Simulation summary

Experimentally, TiC (Fm-3m) has a volume of 10.13 Å³/atom (diffraction). Within rev-vdW-DF2, rock-salt TiC [Fm-3m] is found to have a volume of 10.1 A^3/atom.
Within DFT-PBEsol, Cd5HgS3Se3 [Cm] (+1% biaxial strain in the (001) plane) is found to have an electron effective mass of 0.05 m_0.